First-principles data

AgZnGaTe3 (silver zinc gallium telluride) (Cm, monoclinic) by GW (G0W0@r2SCAN) => calculated band gap 1.11 eV
NaCaNpCl6 (sodium calcium neptunium chloride) (P-31c, trigonal) by r2SCAN+U => other spins edge below the valence band top 2.00 eV, other spins edge above the conduction band bottom 0.84 eV
Ti-Pd-Cu compound Ti4Pd3Cu4 (Immm, orthorhombic) by r²SCAN => states at the Fermi level 0.63 per eV per atom
HgMnGa4S8 (P-4) by r²SCAN => mean spins with what they induce (Mn) 5 μB
Ni-Ir-Zn compound NiIrZn2 (P4/mmm, tetragonal) by r²SCAN => mean Bader basin volume (Ni) 12.0 Å³, mean Bader basin volume (Ir) 18.1 Å³, mean Bader basin volume (Zn) 10.3 Å³
Al4SnS7 (aluminum tin sulfide) (Pc, monoclinic) by r²SCAN => hole mass (at 16° from a) 1.6 m_e, hole mass (along b) 2.2 m_e, hole mass (at 16° from the normal to the ab plane) 7.8 m_e
Pr2(HPO3)3·H2O (P21/c) by r²SCAN => electrons per atom (filled shells, Pr 5d) 1.1, band centre from the valence band top (filled shells, Pr 5d) -2.99 eV, electrons per atom (filled shells, H 1s) 0.8, band centre from the valence band top (filled shells, H 1s) -4.22 eV, electrons per atom (filled shells, P 3p) 1.4, band centre from the valence band top (filled shells, P 3p) -4.82 eV
Fe-Co compound Fe5Co3 (P4/mmm, tetragonal) by r²SCAN => absorption of a small sphere in water (400 to 700 nm) 13 μm²/μm³, absorption of a small sphere in water (700 to 1350 nm) 5.8 μm²/μm³
K2PbGeCl6 (R3) by r²SCAN => r2SCAN gap without the coupling 3.25 eV
MgWO4 (magnesium tungsten oxide) (C2/c, monoclinic) by r2SCAN+rVV10 shifted to the HSE06 gap => refractive index at long wavelengths 2.01, electronic permittivity 4.02, refractive index at 589 nm 2.05, birefringence at long wavelengths 0.181, birefringence at 589 nm 0.194, Abbe number 35 [lab value: MgWO4 (P2/c): refractive index = 2.2027 (at 633 nm, greatest principal value, prism coupler)]
CdZnO2 (cadmium zinc oxide) (Pmn21, orthorhombic) by r²SCAN => elastic constant (C11) 166 GPa, elastic constant (C12) 84.5 GPa, elastic constant (C13) 105 GPa, elastic constant (C22) 194 GPa, elastic constant (C23) 127 GPa, elastic constant (C33) 130 GPa
Cs2PuB2O7 (C2/c, monoclinic) by HSE => calculated band gap 2.98 eV